[HSE06] Ti3Cu (space group Pm-3n): cell volume per atom = 15.4 Å3/atom [experiment: Ti3Cu (P4/mmm): volume = 15.53 Å³/atom (diffraction)]
[M11] hexagonal dilithium peroxide (space group P6̄2m, no. 189), under 3 GPa pressure: calculated VBM–CBM gap = 9.94 eV [experiment: LiO (P63/mmc) at ambient pressure: optical gap = 3.0 eV (powder, 295 K, UV/Vis diffuse reflectance)]
[HSE06+D3] montroydite (mercury monoxide), (001) plane strained biaxially by +1%: length of lattice vector a = 6.715 Å, unit-cell parameter b = 5.773 Å, lattice parameter c = 3.592 Å, crystal density = 10.33 g/cc, average nearest-neighbor distance = 2.029 Å, minimum distance from Hg to its nearest neighbors = 2.029 Å [experiment: HgO (Pnma): a = 6.612, b = 5.52, c = 3.521 Å (on the paper's own axes); unstrained HgO (montroydite, Pnma): density = 11.21 g/cm³ (298 K, X-ray density)]
[PET-OMat-S (machine-learned potential)] tetragonal Ta₂V₂WMn (space group P4mm, no. 99): elastic stiffness constant C44 = 56.80 GPa, Voigt-Reuss-Hill Poisson ratio ν_VRH = 0.357, isotropic aggregate VP = 4.798 km s⁻¹, aggregate shear-wave velocity VS = 2.259 km s⁻¹, Debye temperature (elastic) = 306.8 K
[r2SCAN+SOC] monoclinic Ag₂HgGeSSe₃ (space group Cm, no. 8), (001) plane strained biaxially by -0.5%: calculated smallest valence-to-conduction band gap at the same k-point = 0.206 eV
[SevenNet-0 (machine-learned potential)] orthorhombic Hf₄ON (space group Cmmm, no. 65): ΔHf = -1.45 eV atom⁻¹
[r²SCAN] hexagonal yttrium disilicide (space group P6/mmm, no. 191): wavenumber of the lowest-lying optical phonon at the Brillouin zone centre (negative if imaginary) = 128.7 cm-1
[MN15] orthorhombic Ga₂Al₂As₃Sb (space group Cmm2, no. 35): calculated smallest valence-to-conduction band gap at the same k-point = 2.341 eV